Computed values

[DFT (r2SCAN)] Ti4AlN3 (space group P63/mmc, No. 194): volume = 11.3 Å³/atom [experiment: volume = 11.33 Å³/atom (diffraction)]
[DFT (PBEsol)] TiCoPtAl (space group Pmma, No. 51), uniaxial strain ε = +1.5% along [010]: volume = 13.6 Å³/atom
[DFT (r2SCAN)] La5Sn2O12 (space group C2/m, No. 12): volume = 15.9 Å³/atom
[r2SCAN+SOC] Tl2MgBr2Cl2 (space group I4/mmm, No. 139): volume = 29.3 Å³/atom